compound  space group  case  method  calculated smallest direct gap [eV]  experiment
BeGaAlTe4  I-4  +1.6% biaxial strain in the (001) plane  r²SCAN  2.048  -
Cd5S3Te2  I-4m2  -2.25% uniaxial strain along [001], other dimensions held  revPBE0  2.185  -
LiGaSSe  I212121  -2% biaxial strain in the (010) plane  M11-L  2.881  -
Al5As4Sb  I-4m2  +1% uniaxial strain along [001], other dimensions held  HSE06  1.859  -
AlSSi  R$\bar{3}$m, rhombohedral  (0001) plane strained biaxially by +0.75%  r²SCAN+D3(BJ)  1.929  -
chalcopyrite zinc germanium arsenide  I$\bar{4}$2d, tetragonal  -3% [100] uniaxial strain  GW (G0W0@HSE06)  1.257  unstrained ZnGeAs2 (I-42d): band gap = 1.16 eV (thermal gap, extrapolated to 0 K, conductivity)
8H-silicon carbide  P6$_3$mc, hexagonal  +1.5% [1$\bar{1}$00] uniaxial strain  HSE06  3.820  unstrained SiC (cubic, F-43m): smallest direct gap = 6.0 eV (300 K)
PbS2  I4/mcm  -  LC-ωPBE  6.013  -
half-Heusler lithium zinc phosphide  -  (111) plane strained biaxially by -1%  DD-RSH-CAM  2.701  -
ordered Cd$_{0.5}$Zn$_{0.5}$Se$_{0.25}$Te$_{0.75}$  R3m, rhombohedral  -  HSE06  1.367  -
S$_5$SeSr$_6$  C2/m, monoclinic  -  TASK  4.284  -
ordered Si$_{0.5}$Sn$_{0.5}$O$_2$  P2$_1$/c, monoclinic  -  HSE06  4.055  -
MgZnO2  R-3m  -0.8% uniaxial strain along [0001]  HSE06  4.111  MgZnO2 (alloy, P63mc): band gap = 4.5 eV (film)
ordered TlGaSe$_{1.5}$Te$_{0.5}$  R3m, rhombohedral  -  revPBE0  0.995  -
AgHS  Aem2, orthorhombic  (100) plane strained biaxially by -0.75%  LC-ωPBE  8.548  -
B4 zinc oxide  -  (10$\bar{1}$0) plane strained biaxially by +0.8%  GLLB-SC  2.267  unstrained ZnO (P63mc): band gap = 3.2 eV (300 K)